Computed values

compound, symmetry, case, measured, method, cell volume per atom [A^3/atom]
MgRu, P41, -, -, r2SCAN meta-GGA, 16
Ca11La3Sm2O14, P4mm, -, -, r2SCAN0, 16
BaCrHfO6, P-421m, -, -, r2SCAN meta-GGA, 15
TaN2, Pcca, -, -, r2SCAN meta-GGA, 10
SrInRuO5, Fddd, -, -, r2SCAN meta-GGA, 13
SrScO, P2/m, -, -, r2SCAN meta-GGA, 28
HfFeAs2, P4/nmm, -, -, r2SCAN+rVV10, 16
AlGe3MoN5, P1, -, -, r2SCAN meta-GGA, 12
SrP2O6, P21, -, SrP2O6 (P21/c): volume 13.76 Å³/atom (diffraction), r2SCAN+rVV10, 14
Sr2MgAlN3, P-1, -, -, r2SCAN meta-GGA, 15
CsLiCl2, P3121, -, -, PBE0, 32
Y2Mn2O5, Pbam, -, -, r2SCAN+U, 13
NbNi3P3, Pmmn, spin-restricted, -, r2SCAN+rVV10, 13
SrCa3Pb2Sn2Po6Te2, Fmmm, -, -, r2SCAN meta-GGA, 36
NbCu2, P6/mmm, spin-restricted, -, r2SCAN meta-GGA, 14
K4CdSbP, R3m, -, -, r2SCAN meta-GGA, 40